Calculated properties

According to PBEsol, ZrHfAlC (space group P-3m1) has a lowest q = 0 optical phonon frequency ν_opt (minus sign if imaginary) of 61.36 cm-1, a phonon-limited in-plane resistivity ρ_ab at 300 K of 12.55 uOhm cm, a ρ_c (phonon-limited, 300 K) of 51.53 uOhm cm and an electronic mean free path ℓ at 300 K of 11.25 nm.
According to PET-OMAD-S (machine-learned potential), rhombohedral Ba2IrCu (space group R3m, #160) ((0001) in-plane biaxial strain of +0.75%) has an energy relative to the unstrained structure of 1.038 meV atom⁻¹ and a mean in-plane stress σ_∥ (positive = tensile) of 0.632 GPa.
At the r2SCAN+rVV10 level, monoclinic Bi3SbSe2Te4 (space group Pm, #6) shows a reciprocal of the direction-averaged inverse hole effective mass of 0.167 m_0.
According to r2SCAN, monoclinic Hf4Ga3Si5 (space group Cm, #8) has a D_calc of 8.781 g/cm³, a ⟨d_NN⟩ of 2.603 Å, a unit cell dimension a of 7.460 Å, a b-axis lattice constant of 7.460 Å, a unit cell dimension c of 7.465 Å and a conventional unit cell angle β of 104.5 degrees.
At the HSE06 level, cubic Ca3MgTe4 (space group P-43m, #215) (remark: doubtful: it includes the strain energy of another functional's geometry) shows a formation energy referenced to the F-43m phases of MgTe and CaTe of 17.13 meV atom⁻¹.
At the HSE06 level, cubic TiFeNiAl (space group F-43m, #216) ((001) in-plane biaxial strain of +1.5%) (remark: doubtful) shows a near-Fermi-level density of states (DOS, window half-width ≈ 0.2 eV) of 0.220 states/eV per atom, a spin polarization around the Fermi energy of 78.93 % and a largest local spin magnetic moment μ_spin of 1.716 μB.
According to PBEsol, BaFe2PAs (space group I4mm) (+1.5% uniaxial strain along [100], other dimensions held) has a near-Fermi-level density of states (DOS, window half-width ≈ 0.2 eV) of 0.566 states/eV per atom, an energy relative to the unstrained structure of 2.287 meV atom⁻¹ and an applied uniaxial stress (σ > 0 for tension) of 2.725 GPa.
According to optB88-vdW, monoclinic Ta9Sn2Pb (space group C2/m, #12) (remark: doubtful: it includes the strain energy of another functional's geometry) has a heat of formation of 0.15 eV atom⁻¹.
According to r2SCAN, monoclinic ordered In0.5Al0.25Ga0.25P0.5Sb0.5 (space group Cm, #8) has a volume of 27.2 Å^3/atom.
According to SCAN, monoclinic WAlO4 (space group P21/c, #14) (remark: doubtful: it includes the strain energy of another functional's geometry) has an energy per atom referenced to the C2/m structure of 150.8 meV atom⁻¹.
At the LDA level, trigonal KBiS2 (space group P-3m1, #164) shows a volume of 25.8 Å^3/atom. As measured, KBiS2 (R-3m) has a volume of 27.18 Å³/atom (293 K, diffraction).
According to BEEF-vdW, In3AlAs2Sb2 (space group Cmm2) (-0.5% uniaxial strain along [010]) has an energy relative to the unstrained structure of 0.164 meV atom⁻¹ and an applied uniaxial stress (σ > 0 for tension) of -0.320 GPa.
According to r2SCAN, tetragonal BeZn3O4 (space group P-4m2, #115) has a heat of formation of -1.88 eV atom⁻¹.
At the AM05 level, orthorhombic InVO4 (remark: doubtful: it includes the strain energy of another functional's geometry) shows a heat of formation of -2.14 eV atom⁻¹.
According to MACE-MPA-0 (machine-learned potential), cubic Mo3Co (space group Pm-3n, #223) (remark: without LO-TO splitting) has a highest phonon wavenumber at q = 0 (without LO–TO splitting) of 241 cm-1.
At the HSE06 level, Ta2VMoGa2 (space group P-4m2) shows a calculated energy gap of 0.00 eV.
According to PBEsol, cubic vacancy-ordered double perovskite Rb2TeI6 (remark: without LO-TO splitting) has a highest phonon wavenumber at q = 0 (without LO–TO splitting) of 164 cm-1.
At the DD-RSH-CAM level, TiZrSnS6 (space group Cm) (-1.6% biaxial strain in the (001) plane) shows a calculated minimum direct energy gap of 1.653 eV.
At the r2SCAN level, tetragonal B2PAs (space group P-4m2, #115) (at 8 GPa) shows an ε(0) of 9.1.
According to LDA, monoclinic ordered PbS0.4Te0.6 (space group C2/m, #12) has a calculated minimum direct energy gap of 0.567 eV.
According to r2SCAN, tetragonal Cs2RhF5 (space group P4/mmm, #123) (remark: doubtful) has an electron band mass of 0.76 m_0.
At the vdW-DF-C09 level, BaLaAgS3 (space group Cmcm) (+3% uniaxial strain along [001], other dimensions held) shows an energy relative to the unstrained structure of 6.527 meV atom⁻¹ and an applied uniaxial stress (σ > 0 for tension) of 2.627 GPa.
According to PET-OMat-S+D3(BJ) (machine-learned potential), orthorhombic Sc4Ga3N7 (space group Immm, #71) has a volume of 10.6 Å^3/atom.
At the GW (G₀W₀@r2SCAN) level, trigonal K2CuIrH6 (space group P-3m1, #164) ((0001) biaxial strain, ε_∥ = +1%, ε_⊥ = 0) shows a calculated minimum direct energy gap of 3.298 eV.
According to MACE-MPA-0 (machine-learned potential), TiTaWPt (space group P4mm) has a modulus of rigidity (Hill average) of 81.98 GPa, a Hill-averaged Young's modulus of 218.3 GPa, a C11 of 319.7 GPa, a C12 of 170.6 GPa, a C13 of 160.3 GPa and a C33 of 320.3 GPa.
At the HSE06 level, tetragonal In2Ga2BSb5 (space group I-4m2, #119) shows a volume of 28.8 Å^3/atom.
At the HSE12s+SOC level, tetragonal ZrCoAl5 (space group P4/mmm, #123) shows a near-Fermi-level density of states (DOS, window half-width ≈ 0.2 eV) of 0.252 states/eV per atom.
According to MACE-MPA-0 (machine-learned potential), tetragonal Ni2ScGe2 (space group I4/mmm, #139) has a modulus of rigidity (Hill average) of 39.75 GPa, a Hill-averaged Young's modulus of 107.1 GPa, a C11 of 148.6 GPa, a C12 of 84.27 GPa, a C13 of 104.1 GPa and a C33 of 192.1 GPa.
At the HSE06 level, α-Si3N4 ([0001], [11-20] shear strain component = +2.25%) shows a calculated energy gap of 6.09 eV. Experiment gives unstrained Si3N4 (P31c) an optical gap of 5.6 eV (powder, diffuse reflectance edge).
At the r2SCAN level, tetragonal Li2LaGaO4 (space group I-42m, #121) (keeping the Li2LaAlO4 lattice) shows a ⟨d_NN⟩ of 1.944 Å and an average distance from the Ga site to its 4 nearest neighbors of 1.846 Å.
According to PBEsol, Lu4SnN2S (space group P-6m2) (on the lattice of Sc4SnN2S) has a near-Fermi-level density of states (DOS, window half-width ≈ 0.2 eV) of 0.244 states/eV per atom.
According to HSE06, LaCu2GeSi (space group I4mm) has a compression modulus of 103 GPa.